First-principles data

When Pt5Ga3 [Pbam] (-3% uniaxial strain along [001]) is calculated with DFT (r2SCAN), the a-axis lattice constant is 5.600 Å, the unit-cell edge length b is 11.09 Å, the c-axis length is 3.827 Å, the density is 16.55 g/cc, the mean distance to the closest neighbouring atom is 2.575 Å and the minimum distance from Ga to its nearest neighbors is 2.551 Å. We ran DFT (r2SCAN) on Sc3Cd2In [P4/mmm] and found that its a-axis lattice constant is 3.530 Å, its c-axis length is 10.62 Å, its density is 5.955 g/cc, its mean distance to the closest neighbouring atom is 3.053 Å, its minimum distance from Cd to its nearest neighbors is 3.039 Å and its maximum distance from Cd to its first-shell neighbors is 3.060 Å. When Sr3Al2Sn4 [C2/m] is calculated with DFT (PBEsol), the a-axis lattice constant is 12.77 Å, the unit-cell edge length b is 4.549 Å, the c-axis length is 9.359 Å, the density is 5.103 g/cc, the mean distance to the closest neighbouring atom is 2.951 Å and the angle between the a and c axes of the conventional cell is 108.7 degrees. We ran DFT (r2SCAN) on ordered Zr0.75Ti0.25As [P3m1] (at p = 7.5 GPa) and found that its a-axis lattice constant is 3.711 Å, its c-axis length is 12.51 Å, its density is 6.914 g/cc, its mean distance to the closest neighbouring atom is 2.610 Å, its minimum distance from As to its nearest neighbors is 2.501 Å and its maximum distance from As to its first-shell neighbors is 2.741 Å. We ran DFT (r2SCAN) on Nb3Au2 [I4/mmm] (-0.5% biaxial strain in the (001) plane) and found that its a-axis lattice constant is 3.383 Å, its c-axis length is 15.36 Å, its density is 12.71 g/cc, its mean distance to the closest neighbouring atom is 2.837 Å, its minimum distance from Au to its nearest neighbors is 2.836 Å and its maximum distance from Au to its first-shell neighbors is 3.383 Å. When unstrained Nb3Au2 (I4/mmm) is measured, a = 3.38, c = 15.18 Å (diffraction). When Ti4NbCN4 [R3m] is calculated with DFT (r2SCAN), the a-axis lattice constant is 3.025 Å, the c-axis length is 37.45 Å, the density is 5.914 g/cc and the mean distance to the closest neighbouring atom is 2.133 Å. When Ag9Cu [C2/m] (at p = 8 GPa) is calculated with DFT (r2SCAN), the a-axis lattice constant is 19.82 Å, the unit-cell edge length b is 2.811 Å, the c-axis length is 5.711 Å, the density is 10.91 g/cc, the mean distance to the closest neighbouring atom is 2.761 Å and the minimum distance from Cu to its nearest neighbors is 2.717 Å. We ran DFT (r2SCAN) on ordered Zr0.5Ti0.5TaV2Ge2 [Pmm2] and found that its a-axis lattice constant is 3.664 Å, its unit-cell edge length b is 7.108 Å, its c-axis length is 7.143 Å, its density is 8.885 g/cc and its mean distance to the closest neighbouring atom is 2.584 Å. When AuPF6 [Fm-3m] is calculated with DFT (PBEsol), the a-axis lattice constant is 8.238 Å, the density is 4.063 g/cc, the mean distance to the closest neighbouring atom is 1.739 Å and the closest interatomic contact involving gold is 2.486 Å. We ran DFT (r2SCAN) on ordered In0.6Al0.4P [C2/m] (under biaxial strain of -1.2% in the (001) plane) and found that its a-axis lattice constant is 12.39 Å, its unit-cell edge length b is 3.698 Å, its c-axis length is 9.338 Å, its density is 4.943 g/cc, its mean distance to the closest neighbouring atom is 2.576 Å and its minimum distance from Al to its nearest neighbors is 2.506 Å. When Cs2HfF4Br2 [C2/m] is calculated with DFT (r2SCAN), the a-axis lattice constant is 14.37 Å, the unit-cell edge length b is 6.434 Å, the c-axis length is 5.509 Å, the density is 4.438 g/cc, the mean distance to the closest neighbouring atom is 2.359 Å and the angle between the a and c axes of the conventional cell is 91.97 degrees. When MnCo5Al4 [P4/mmm] (at 5 GPa) is calculated with DFT (PBEsol), the a-axis lattice constant is 2.803 Å, the c-axis length is 13.97 Å, the density is 6.926 g/cc, the mean distance to the closest neighbouring atom is 2.419 Å and the mean distance between the manganese site and the 8 closest atoms is 2.403 Å. We ran hybrid DFT (HSE06) on Sn3Pb3STe5 [Cm] (under biaxial strain of -1.6% in the (001) plane) and found that its a-axis lattice constant is 23.30 Å, its unit-cell edge length b is 4.419 Å, its c-axis length is 7.888 Å, its density is 7.139 g/cc, its mean distance to the closest neighbouring atom is 2.988 Å and its minimum distance from Sn to its nearest neighbors is 2.628 Å. When ordered CaNbSn0.5Ge0.5 [Cmcm] (uniaxial [010] strain of +1%) is calculated with DFT (r2SCAN), the a-axis lattice constant is 5.824 Å, the unit-cell edge length b is 16.77 Å, the c-axis length is 5.816 Å, the density is 5.347 g/cc, the mean distance to the closest neighbouring atom is 2.902 Å and the minimum distance from Sn to its nearest neighbors is 2.931 Å. When MgFePd6 [P4/mmm] (under biaxial strain of -2% in the (001) plane) is calculated with DFT (PBEsol), the a-axis lattice constant is 3.788 Å, the c-axis length is 7.918 Å, the density is 10.50 g/cc, the mean distance to the closest neighbouring atom is 2.679 Å, the minimum distance from Pd to its nearest neighbors is 2.679 Å and the maximum distance from Pd to its first-shell neighbors is 2.787 Å. We ran hybrid DFT (HSE06) on KCN (potassium cyanide) [R3m] and found that its a-axis lattice constant is 5.438 Å, its c-axis length is 7.053 Å, its density is 1.796 g/cc, its mean distance to the closest neighbouring atom is 1.729 Å, its minimum distance from K to its nearest neighbors is 2.846 Å and its maximum distance from K to its first-shell neighbors is 3.213 Å. In the lab, KCN (Fm-3m) shows a density of 1.5 g/cm³ (298 K). When ordered LaTa0.5Nb0.5O4 [C2] (under biaxial strain of -0.8% in the (100) plane) is calculated with hybrid DFT (HSE06), the a-axis lattice constant is 7.237 Å, the unit-cell edge length b is 11.39 Å, the c-axis length is 5.119 Å, the density is 6.903 g/cc, the mean distance to the closest neighbouring atom is 1.974 Å and the minimum distance from O to its nearest neighbors is 1.838 Å. We ran DFT (r2SCAN) on VNi2Ge [P2_1/m] and found that its a-axis lattice constant is 5.048 Å, its unit-cell edge length b is 3.793 Å, its c-axis length is 5.213 Å, its density is 8.318 g/cc, its mean distance to the closest neighbouring atom is 2.391 Å and its angle between the a and c axes of the conventional cell is 105.4 degrees. When MgAu2Al [Fm-3m] is calculated with DFT (r2SCAN), the a-axis lattice constant is 6.430 Å, the density is 11.12 g/cc and the mean distance to the closest neighbouring atom is 2.784 Å. We ran DFT (r2SCAN) on Ta2WGe2 [P4/mbm] and found that its a-axis lattice constant is 6.685 Å, its c-axis length is 3.591 Å, its density is 14.30 g/cc, its mean distance to the closest neighbouring atom is 2.595 Å, its minimum distance from W to its nearest neighbors is 2.595 Å and its maximum distance from W to its first-shell neighbors is 2.595 Å. When orthorhombic lanthanum copper oxide is calculated with DFT (r2SCAN), the a-axis lattice constant is 5.311 Å, the unit-cell edge length b is 13.12 Å, the c-axis length is 5.472 Å, the density is 7.059 g/cc, the mean distance to the closest neighbouring atom is 2.149 Å and the minimum distance from O to its nearest neighbors is 1.911 Å. In the lab, it shows a = 5.356 Å (X-ray powder diffraction, on the paper's own axes) and a density of 7.03 g/cm³ (single crystal, annealed in N2). We ran hybrid DFT (HSE06) on LiTlTiF6 [P312] (under biaxial strain of -1.5% in the (0001) plane) and found that its a-axis lattice constant is 5.196 Å, its c-axis length is 6.181 Å, its density is 4.288 g/cc, its mean distance to the closest neighbouring atom is 1.995 Å, its minimum distance from Tl to its nearest neighbors is 2.829 Å and its maximum distance from Tl to its first-shell neighbors is 2.829 Å. When Ge2Sn3C3 [Pm] (+0.75% uniaxial strain along [100]) is calculated with DFT (r2SCAN), the a-axis lattice constant is 5.369 Å, the unit-cell edge length b is 3.665 Å, the c-axis length is 7.299 Å, the density is 6.214 g/cc, the mean distance to the closest neighbouring atom is 1.973 Å and the minimum distance from C to its nearest neighbors is 1.539 Å. When Cu6CAs2 [P-31m] (at p = 10 GPa) is calculated with DFT (PBEsol), the a-axis lattice constant is 4.578 Å, the c-axis length is 6.106 Å, the density is 8.138 g/cc, the mean distance to the closest neighbouring atom is 2.045 Å and the first-shell ⟨d⟩ at the Cu site is 1.915 Å.